Simulation summary

| Formula | Symmetry | Case | observed | Method | Result |
|---|---|---|---|---|---|
| lead sulphide (PbS) | I4/mmm, tetragonal | - | PbS (galena, Fm-3m): Poisson's ratio 0.28 (isotropic mean value for mineral) | rev-vdW-DF2 | Poisson's ratio (Voigt–Reuss–Hill average) 0.264 |
| Sc3TlN | Pm-3m, cubic | - | - | DFT-PBEsol | Poisson's ratio (Voigt–Reuss–Hill average) 0.199; aggregate compressional wave velocity VP 5.862 km/s; polycrystalline shear wave velocity 3.595 km/s; Debye temperature ΘD from the average sound velocity 457.1 K |
| dicalcium iron hexahydride (Ca2FeH6) | Fm-3m, cubic | cell parameters taken from Ca2OsH6 | - | DFT-PBE | Poisson's ratio (Voigt–Reuss–Hill average) 0.164; aggregate compressional wave velocity VP 5.952 km/s; polycrystalline shear wave velocity 3.774 km/s; Debye temperature ΘD from the average sound velocity 563.0 K |
| rocksalt niobium mononitride | - | - | Poisson's ratio 0.26 (sound velocity), Debye temperature 363 K (calorimetric, heat capacity); NbN (hexagonal epsilon-NbN, P63/mmc): longitudinal speed of sound 8.77 km/s (ceramic, 300 K, ultrasonic interferometry), transverse speed of sound 4.91 km/s (ceramic, 300 K, ultrasonic interferometry) | DFT-PBE | Poisson's ratio (Voigt–Reuss–Hill average) 0.323; aggregate compressional wave velocity VP 7.599 km/s; polycrystalline shear wave velocity 3.889 km/s; Debye temperature ΘD from the average sound velocity 587.1 K |
| zinc(II) oxide (ZnO) | F-43m, cubic | - | ZnO (P63mc): transverse speed of sound 2.86 km/s (298 K); ZnO (hexagonal, point group 6mm, P63mc): longitudinal speed of sound 6400 m/s, or 6.4 km/s (single crystal, extensional mode); ZnO (wurtzite, P63mc): Poisson's ratio 0.356 (Voigt average from measured single-crystal stiffnesses), Debye temperature 416 K (calorimetric, low-temperature limit) | DFT-PBEsol | Poisson's ratio (Voigt–Reuss–Hill average) 0.379; aggregate compressional wave velocity VP 5.885 km/s; polycrystalline shear wave velocity 2.601 km/s; Debye temperature ΘD from the average sound velocity 384.1 K |
| FePd3 | Pmmm, orthorhombic | - | - | DFT-PBEsol | Poisson's ratio (Voigt–Reuss–Hill average) 0.341; aggregate compressional wave velocity VP 5.133 km/s; polycrystalline shear wave velocity 2.520 km/s; Debye temperature ΘD from the average sound velocity 350.0 K |
| YZn2 | Fd-3m, cubic | cell parameters taken from HfZn2 | - | DFT-PBEsol | Poisson's ratio (Voigt–Reuss–Hill average) 0.299; aggregate compressional wave velocity VP 5.455 km/s; polycrystalline shear wave velocity 2.922 km/s; Debye temperature ΘD from the average sound velocity 387.5 K |
| Sc4CN3 | Pm-3m, cubic | - | - | DFT-PBEsol | Poisson's ratio (Voigt–Reuss–Hill average) 0.212; aggregate compressional wave velocity VP 9.591 km/s; polycrystalline shear wave velocity 5.798 km/s; Debye temperature ΘD from the average sound velocity 845.6 K |
| zinc-blende ZnS | F-43m | - | Poisson's ratio 0.29 (sphalerite, CVD material), longitudinal speed of sound 5.36 km/s (sphalerite), transverse speed of sound 2.56 km/s (sphalerite), Debye temperature 315 K (cubic, 300 K) | DFT (r2SCAN) | Poisson's ratio (Voigt–Reuss–Hill average) 0.301; aggregate compressional wave velocity VP 5.561 km/s; polycrystalline shear wave velocity 2.967 km/s; Debye temperature ΘD from the average sound velocity 367.0 K |
| Na3LiBr4 | P-43m, cubic | - | - | PW91 | Poisson's ratio (Voigt–Reuss–Hill average) 0.449; aggregate compressional wave velocity VP 2.572 km/s; polycrystalline shear wave velocity 0.783 km/s; Debye temperature ΘD from the average sound velocity 82.08 K |
| cubic BZO | - | - | Poisson's ratio 0.31, Debye temperature 544 K (from elastic constants, ultrasonic pulse echo) | DFT-PBEsol | Poisson's ratio (Voigt–Reuss–Hill average) 0.247; aggregate compressional wave velocity VP 6.875 km/s; polycrystalline shear wave velocity 3.983 km/s; Debye temperature ΘD from the average sound velocity 537.0 K |
| KNaGeF6 | F-43m, cubic | - | - | DFT-PBEsol | Poisson's ratio (Voigt–Reuss–Hill average) 0.275; aggregate compressional wave velocity VP 4.475 km/s; polycrystalline shear wave velocity 2.495 km/s; Debye temperature ΘD from the average sound velocity 334.5 K |
| cubic PbHfO3 | Pm-3m | - | - | DFT (r2SCAN) | Poisson's ratio (Voigt–Reuss–Hill average) 0.277; aggregate compressional wave velocity VP 5.519 km/s; polycrystalline shear wave velocity 3.066 km/s; Debye temperature ΘD from the average sound velocity 422.0 K |
| indium metal (In) | Im-3m, cubic | - | In (tetragonal, I4/mmm): Poisson's ratio 0.4498 | PW91 | Poisson's ratio (Voigt–Reuss–Hill average) 0.463 |
| LiCdBi | F-43m, cubic | - | - | vdW-DF-cx | Poisson's ratio (Voigt–Reuss–Hill average) 0.343; aggregate compressional wave velocity VP 2.775 km/s; polycrystalline shear wave velocity 1.355 km/s; Debye temperature ΘD from the average sound velocity 152.3 K |
| RbTaF3 | Pm-3m, cubic | - | - | MACE-MPA-0 (machine-learned potential) | Poisson's ratio (Voigt–Reuss–Hill average) 0.301; aggregate compressional wave velocity VP 4.117 km/s; polycrystalline shear wave velocity 2.199 km/s; Debye temperature ΘD from the average sound velocity 295.9 K |
| zincblende cadmium(II) sulfide | F-43m, cubic | - | CdS (P63mc): Poisson's ratio 0.38, Debye temperature 215 K (from elastic constants, low-temperature limit, T = 0); CdS (hexagonal, point group 6mm, P63mc): longitudinal speed of sound 4500 m/s, or 4.5 km/s (single crystal, extensional mode); CdS (wurtzite, P63mc): transverse speed of sound 1.84 km/s | DFT-PBEsol | Poisson's ratio (Voigt–Reuss–Hill average) 0.369; aggregate compressional wave velocity VP 4.203 km/s; polycrystalline shear wave velocity 1.914 km/s; Debye temperature ΘD from the average sound velocity 220.7 K |
| half-Heusler LuNiSb | - | - | longitudinal speed of sound 4.5 km/s (polycrystal, 295 K, ultrasonic pulse measurement), transverse speed of sound 2.585 km/s (polycrystal, 295 K, ultrasonic pulse measurement) | DFT-PBE | Poisson's ratio (Voigt–Reuss–Hill average) 0.239; aggregate compressional wave velocity VP 4.311 km/s; polycrystalline shear wave velocity 2.523 km/s; Debye temperature ΘD from the average sound velocity 303.0 K |
| zincblende gallium(III) antimonide | - | - | Poisson's ratio 0.3 (sphalerite), microindentation hardness 4.6 GPa, longitudinal speed of sound 4.26 km/s (298 K), transverse speed of sound 2.52 km/s, Debye temperature 266 K (zincblende, 300 K) | DFT (r2SCAN) | Poisson's ratio (Voigt–Reuss–Hill average) 0.238; empirical-model Hv 5.133 GPa; aggregate compressional wave velocity VP 4.235 km/s; polycrystalline shear wave velocity 2.483 km/s; Debye temperature ΘD from the average sound velocity 267.3 K |
| diamond cubic elemental silicon | - | - | Poisson's ratio 0.28 (298 K), Vickers hardness 11.7 GPa (175 g load), longitudinal speed of sound 9.05 km/s, transverse speed of sound 5.32 km/s (298 K, quasi-isotropic), Debye temperature 640 K | DFT (LDA) | Poisson's ratio (Voigt–Reuss–Hill average) 0.225; empirical-model Hv 9.616 GPa; aggregate compressional wave velocity VP 8.737 km/s; polycrystalline shear wave velocity 5.208 km/s; Debye temperature ΘD from the average sound velocity 633.8 K |
| Ca3AsBr3 | Pm-3m, cubic | - | - | DFT (r2SCAN) | Poisson's ratio (Voigt–Reuss–Hill average) 0.227; aggregate compressional wave velocity VP 4.561 km/s; polycrystalline shear wave velocity 2.709 km/s; Debye temperature ΘD from the average sound velocity 288.1 K |
| Y3PbC | Pm-3m, cubic | - | - | SCAN | Poisson's ratio (Voigt–Reuss–Hill average) 0.197; aggregate compressional wave velocity VP 4.942 km/s; polycrystalline shear wave velocity 3.037 km/s; Debye temperature ΘD from the average sound velocity 348.2 K |
| zincblende gallium(III) phosphide | F-43m, cubic | - | Poisson's ratio 0.31 (single crystal), Knoop hardness 945 kgf/mm² (sphalerite, 25 g load), longitudinal speed of sound 6.32 km/s (298 K), transverse speed of sound 3.75 km/s, Debye temperature 445 K (zincblende) | DFT-PBE | Poisson's ratio (Voigt–Reuss–Hill average) 0.229; empirical-model Hv 7.672 GPa; aggregate compressional wave velocity VP 6.011 km/s; polycrystalline shear wave velocity 3.562 km/s; Debye temperature ΘD from the average sound velocity 426.6 K |
| yttrium palladium bismuthide (YPdBi) | F-43m, cubic | cell parameters taken from YNiBi | - | DFT (LDA) | Poisson's ratio (Voigt–Reuss–Hill average) 0.330; aggregate compressional wave velocity VP 4.783 km/s; polycrystalline shear wave velocity 2.410 km/s; Debye temperature ΘD from the average sound velocity 290.8 K |